Calculated properties

| Formula | Symmetry | Method | Remark | Result | experimental value |
|---|---|---|---|---|---|
| alpha-Sn | Fd$\bar{3}$m | LDA | without LO-TO splitting | highest-frequency Γ mode without LO–TO splitting 187 cm^-1 | Sn (diamond cubic (alpha-Sn), Fd-3m): highest zone-centre phonon 198 cm⁻¹ (film, 300 K, Raman spectroscopy) |
| Al$_{5}$Ag | P2/m | MACE-MPA-0 (machine-learned potential) | - | bulk modulus B 82 GPa | - |